Calculated properties

ordered AlP₀.₅As₀.₂₅Sb₀.₂₅ (space group No. 25), +2% uniaxial strain parallel to [010] by PBE+D3 => computed bandgap 0.60 eV
Ti₂HfGeO₈ (space group No. 44) by PBE+U => hole effective mass mh* harmonically averaged over directions 1.936 m0
Zr₂LaKO₆ (space group No. 123) by MACE-MPA-0 (machine-learned potential) => cell volume per atom 14.5 Å3/atom
Nb₆SiC₂N₃ (space group No. 38) by r2SCAN => near-Fermi-level density of states (DOS, window half-width ≈ 0.4 eV) 0.487 states/eV per atom
Co₇Hf₄Ge₆ (space group No. 229), ε_biax = +1.5% in the (110) plane, all other strains zero by PBE => near-Fermi-level density of states (DOS, window half-width ≈ 0.4 eV) 0.504 states/eV per atom, strain energy Es 7.203 meV/atom
CuNi₃Co₄ (space group No. 47), +3% uniaxial strain parallel to [010] by EAM (force field) => strain energy Es 3.473 meV/atom, uniaxial stress (+ tensile, − compressive) 3.425 GPa
wurtzite MgTe, biaxially strained by -2% in the (112̄0) plane by PBEsol (remark: without LO-TO splitting) => top zone-centre optical mode 264 cm-1
delafossite CuInO2 (space group R-3m), +1.5% biaxial strain in the (11-20) plane by PET-OMAD-S (machine-learned potential) => cell volume per atom 13.8 Å3/atom; vs measured: unstrained CuInO2 (R-3m): volume = 13.60 Å³/atom (diffraction)